C3H7CdCl2NO2 (No. 33) | r²SCAN+rVV10 | atomic volume 10.6 Å3/atom [measured: volume = 11.19 Å³/atom (293 K, diffraction)]
Pd8Ga2Sn intermetallic (No. 12) | r2SCAN | free-carrier plasma frequency 5.14 eV | RMS Fermi velocity 6.65 ×10⁵ m/s | product of electrical resistivity ρ and carrier mean free path λ 13.3 ×10⁻¹⁶ Ω m² | smallest principal plasma frequency 4.83 eV | largest principal plasma frequency 5.69 eV | figure of merit ρλ along the optimal transport axis 11.3 ×10⁻¹⁶ Ω m²
AgS (silver sulfide) (No. 63) | r2SCAN | hyperbolic window width 0.85 eV | average interband ε₂ between 800 and 2500 nm 3.1
Y2Pd4In3 intermetallic (No. 64) | r2SCAN | yttrium 4d occupation number per atom 1.8 | band center ε_4d − EF of occupied Y states -2.46 eV | palladium 4d occupation number per atom 9.3 | band center ε_4d − EF of occupied Pd states -3.31 eV | indium 5s occupation number per atom 1.1 | band center ε_5s − EF of occupied In states -6.21 eV
Rb3UF8 (rubidium uranium fluoride) (No. 139) | r²SCAN+U | energy separation between the spin-up and spin-down valence band maxima 2.10 eV | onset of opposite-spin states above the bottom of the conduction band 0.71 eV
Ni2ZrGe (nickel zirconium germanide) (No. 63) | r2SCAN | Zr quadrupolar coupling magnitude 14.4 MHz | frequency of the uppermost Zr NQR line 3.88 MHz | principal EFG component Vzz at the Ge site 3.79 ×10²¹ V/m² | EFG asymmetry parameter η at the Ge site 0.29 | Ge quadrupolar coupling magnitude 17.9 MHz | frequency of the uppermost Ge NQR line 2.97 MHz
Ag5GeO4 (No. 14) | r2SCAN | E above hull 0.0 meV/atom | E_coh 3.61 eV atom⁻¹ | density 7.72 g/cm3
Mg3IrAl3Si2 (magnesium iridium aluminum silicide) (No. 189) | r2SCAN | iridium 5d density of states at the Fermi energy per eV per iridium atom 0.26 | aluminum 3p density of states at the Fermi energy per eV per aluminum atom 0.40 | silicon 3p density of states at the Fermi energy per eV per silicon atom 0.73
MoMn2 intermetallic (No. 227) | r2SCAN | imaginary part of the interband dielectric function at 3 eV 25 | imaginary part of the interband dielectric function at 5 eV 11
BaRhAuP (barium rhodium gold phosphide) (No. 129) | r2SCAN | barium 5d density of states at the Fermi energy per eV per barium atom 0.54 | rhodium 4d density of states at the Fermi energy per eV per rhodium atom 0.60 | gold 5d density of states at the Fermi energy per eV per gold atom 0.049 | phosphorus 3p density of states at the Fermi energy per eV per phosphorus atom 0.36
Sc2Hf2O7 (C2/m) | r2SCAN | energy spacing of the two uppermost valence bands 0.12 eV
ZnSiP (No. 12) | r2SCAN | zinc 3d occupation number per atom 10 | centre of gravity of the occupied Zn 3d states with respect to the top of the valence band -7.81 eV | silicon 3p occupation number per atom 2.7 | centre of gravity of the occupied Si 3p states with respect to the top of the valence band -4.77 eV | phosphorus 3p occupation number per atom 4.4 | centre of gravity of the occupied P 3p states with respect to the top of the valence band -3.80 eV